How well do first-principles methods describe Y2Si3N4O3 (P-421m)?

Lattice constant a: calculated: PBE 7.639 Å; PBEsol 7.58 Å | measured: 7.597 Å (melilite (akermanite type))
Lattice constant c: calculated: PBE 4.94 Å; PBEsol 4.883 Å | measured: 4.911 Å (time-of-flight neutron powder diffraction); 4.92 Å